| compound | space group | system | theory | remark | result | measured |
|---|---|---|---|---|---|---|
| In₃AlSb₄ | Cm, #8 | +1% isotropic strain within the (010) plane | DFT (r2SCAN) | - | strain energy Es 1.937 meV atom⁻¹; avg. in-plane stress (+ = tension) 0.905 GPa | - |
| LiLaTiO₄ | P4/nmm, #129 | -1.5% isotropic strain within the (001) plane | DFT-PBE | - | lattice parameter along the a axis 3.711 angstrom; cell length c 12.64 angstrom; theoretical density 4.916 g cm⁻³; average nearest-neighbor distance 2.037 angstrom; distance from lanthanum to the closest atom in its first coordination shell 2.394 angstrom; maximum distance from La to its first-shell neighbors 2.679 angstrom | unstrained LiLaTiO4 (P4/nmm): a = 3.772, c = 12.083 Å (diffraction) |
| AuZn | Fd-3m | - | PET-OMat-S (machine-learned potential) | - | volume per atom 16.5 Å³/atom | AuZn (Pm-3m): volume = 16.23 Å³/atom (diffraction) |
| Mg₄N | Pm3̄m, #221 | - | SevenNet-l3i5 (machine-learned potential) | - | Voigt–Reuss–Hill shear modulus 31.60 GPa; Hill Young's modulus EH 81.98 GPa; stiffness matrix element C11 113.7 GPa; stiffness matrix element C12 44.25 GPa; stiffness matrix element C44 29.66 GPa | - |
| tetragonal BaTiO3 | P4mm | -1.5% biaxial strain in the (100) plane | DFT (r2SCAN) | - | computed E_gap 2.22 eV | unstrained BaTiO3 (tetragonal, P4mm): band gap = 3.2 eV (approximate) |
| GeSSe | - | freestanding sheet | hybrid DFT (HSE06) | doubtful | CBM depth below vacuum 5.79 eV | - |
| CoNiAl₂ | P2₁, #4 | - | r2SCAN+rVV10 | - | computed E_gap 0.00 eV | - |
| HfMn6Ge6 | P6/mmm | - | DFT (r2SCAN) | doubtful: it includes the strain energy of another functional's geometry | formation energy from the elements -0.25 eV atom⁻¹ | - |
| Fe₃Co₄Ni₂Si₃ | P3̄m1, #164 | - | MACE-MPA-0 (machine-learned potential) | - | volume per atom 11.2 Å³/atom | - |
| Mg4As2O9 | P-3 | at 6 GPa | SevenNet-0 (machine-learned potential) | - | volume per atom 9.8 Å³/atom | - |
| TaMo₃N₄ | R3̄m, #166 | P = 12 GPa | DFT-PBE | - | volume per atom 10.0 Å³/atom | - |
| Hf₄Co₇Ge₆ | Im3̄m, #229 | -1.2% isotropic strain within the (110) plane | DFT-PBEsol | doubtful: the average over energy may be far from the value at the Fermi level itself, and can even change the other way | N(E) within ~0.4 eV of EF 0.439 states/eV per atom | - |
| Zn₄Se₃Te | P3m1, #156 | - | DFT (r2SCAN) | - | theoretical density 5.374 g cm⁻³; average nearest-neighbor distance 2.475 angstrom; lattice parameter along the a axis 4.082 angstrom; cell length c 13.41 angstrom; mean distance between the zinc site and the 4 closest atoms 2.506 angstrom | - |
| α-AlF₃ | R3̄c, #167 | - | DFT-PBE | - | static relative permittivity 5.1 | static permittivity = 6 |
| Co₃In₂Bi₂ | C2/m, #12 | - | TPSS | - | total magnetic moment per atom 0.45 μB/atom | - |
| rocksalt YSb | Fm3̄m, #225 | - | TPSS | - | N(E) within ~0.2 eV of EF 0.141 states/eV per atom | - |
| TiAu₄ | I4/m, #87 | - | DFT-PBE | - | computed E_gap 0.00 eV | - |
| ferroelectric LiTaO₃ | - | - | DFT (LDA) | - | computed smallest valence-to-conduction band gap at the same k-point 3.860 eV | smallest direct gap = 4.9 eV (298 K) |
| MoNbTe₄ | P6̄m2, #187 | - | DFT-PBE | doubtful: it includes the strain energy of another functional's geometry | formation energy from the elements -0.36 eV atom⁻¹ | - |
| Co₄B₃ | C2/c, #15 | - | DFT-PBE | - | lattice parameter along the a axis 6.296 angstrom; lattice constant b 4.905 angstrom; cell length c 7.655 angstrom; theoretical density 7.670 g cm⁻³; average nearest-neighbor distance 1.964 angstrom; interaxial angle β in the conventional cell 100.8 ° | - |
| Ca₃Ru₂MnO₉ | P1, #1 | - | PBE+U | - | volume per atom 12.0 Å³/atom | - |
| Ni₃Cu₂Al₅ | P4/mmm, #123 | uniaxial strain ε = +1.5% along [110] | DFT-PBEsol | doubtful: the k-mesh, or the interpolation on it, may be too coarse | N(E) within ~0.2 eV of EF 0.260 states/eV per atom | - |
| B2 RuAl | Pm3̄m, #221 | P = 3 GPa | DFT-PBE | - | N(E) within ~0.2 eV of EF 0.795 states/eV per atom; mean magnitude of the group velocity on the Fermi surface 5.554 10⁵ m/s | - |
| LaCrO3 | R-3c | +1.5% uniaxial strain along [0001], other dimensions held | DFT-PBEsol | - | average nearest-neighbor distance 2.050 angstrom; distance from lanthanum to the closest atom in its first coordination shell 2.417 angstrom; maximum distance from La to its first-shell neighbors 2.744 angstrom | - |
| HfN | P63/mmc | - | DFT-PBE | - | volume per atom 11.7 Å³/atom | HfN (Fm-3m): volume = 11.53 Å³/atom (diffraction) |
| MgTiO₃ | C2/m, #12 | - | DFT-PBE | - | computed smallest valence-to-conduction band gap at the same k-point 2.890 eV | MgTiO3 (R-3): band gap = 3.7 eV (298 K) |
| Ge₁₁Sn | P3m1, #156 | - | DFT-PBE | - | incompressibility 56 GPa | - |
| CsSn₂AsBr₂ | P6̄m2, #187 | - | DFT (r2SCAN) | - | Voigt–Reuss–Hill shear modulus 12.13 GPa; Hill Young's modulus EH 32.09 GPa; stiffness matrix element C11 38.36 GPa; stiffness matrix element C12 23.66 GPa; stiffness matrix element C13 22.56 GPa; stiffness matrix element C33 61.32 GPa | - |
| Cd2STe | R3m | at 0.5 GPa | DFT-PBEsol | - | volume per atom 29.1 Å³/atom | - |
| HfTiSiGe | Pm, #6 | - | DFT-PBEsol | - | volume per atom 16.2 Å³/atom | - |
| cubic SrTiO₃ | - | P = 6 GPa | DFT-PBE | - | conduction-band effective mass 0.53 m_0 | SrTiO3 (Pm-3m): electron mass = 1.5 mₑ (a cyclotron mass, at a low temperature, by quantum oscillations, on electron-doped single crystals) |
| cubic SrRuO3 | Pm-3m | - | DFT-PBE | - | minimum optical phonon frequency ω_min at the Γ point (imaginary modes negative) 101.9 cm-1 | - |